- ordered GaP0.25As0.75 [Cm]: r²SCAN calculated lowest direct bandgap 1.167 eV; vs expt.: GaP0.25As0.75 (alloy, F-43m): band gap 1.72 eV (film, photoluminescence)
- ordered Si0.5Ge0.5 [Pmma], -2.4% uniaxial strain along [001], other dimensions held: HSE06 calculated lowest direct bandgap 1.017 eV